First-principles data

Within DFT (r2SCAN), tetragonal CsLiI2 in P4/nmm (-3% uniaxial strain along [001]) is found to have a lowest zone-center optical phonon frequency (negative if imaginary) of 22.08 cm⁻¹, a mean high-frequency relative permittivity of 3.082, a n_avg (long-wavelength limit, mean over directions) of 1.756 and an optical birefringence (extraordinary minus ordinary) of -0.026. tetragonal Y2NiCuC in P4/mmm was studied in r2SCAN+rVV10, where its ΔEf equals -0.36 eV atom⁻¹. In the lab, CuAlBr4 (P-42c) shows an optical gap of 4.39 eV (powder, diffuse reflectance onset). tetragonal copper(I) tetrabromoaluminate in I-4 was studied in PBEsol0, where its theoretical minimum vertical band gap equals 4.894 eV, its Hill-averaged shear modulus GH equals 6.84 GPa, its Young's modulus E in the Hill approximation equals 16.36 GPa, its elastic stiffness constant C11 equals 14.56 GPa, its elastic stiffness constant C12 equals 1.59 GPa and its elastic stiffness constant C13 equals 9.03 GPa. Within M06-2X, orthorhombic Be2PN3 in Cmc21 is found to have a theoretical minimum vertical band gap of 9.307 eV. Within GAM, monoclinic CaY3Pt4Cd2 in C2 is found to have a volume per atom of 23.1 Å3/atom. Within rVV10+SOC, trigonal Nb3S5Se in P3m1 is found to have a density of electronic states g(E) within roughly 0.2 eV on either side of the Fermi level of 0.949 states/eV per atom. Within DFT (r2SCAN), Ni2PtAl3 in Cmmm (on the lattice of Ni2CuAl3) is found to have a density of electronic states g(E) within roughly 0.2 eV on either side of the Fermi level of 0.345 states/eV per atom. Within DFT (PBEsol), triclinic In2GaP2Sb in P1 is found to have a volume per atom of 26.2 Å3/atom.